First-principles data

Formula; Space group; System; lab value; Method; Remark; Result
GaPt2Sc; I-4m2; -; -; BEEF-vdW; -; "mean density of states in a window of roughly ±0.2 eV centred on EF 0.361 states/eV per atom; Fermi velocity averaged over the Fermi surface 5.937 10⁵ m/s"
CN2Nb3; Amm2; -; -; r2SCAN; -; V/N 11.7 Å³ per atom
Cd3MgS2Se2; R3m; -; -; PBEsol; without LO-TO splitting; highest optical phonon frequency at Γ 354 cm⁻¹
rhombohedral dibismuth tritelluride; R-3m; at p = 6 GPa; Bi2Te3 (R-3m) at ambient pressure: volume = 33.87 Å³/atom (diffraction); PET-OMAD-S+D3(BJ) (machine-learned potential); -; V/N 28.5 Å³ per atom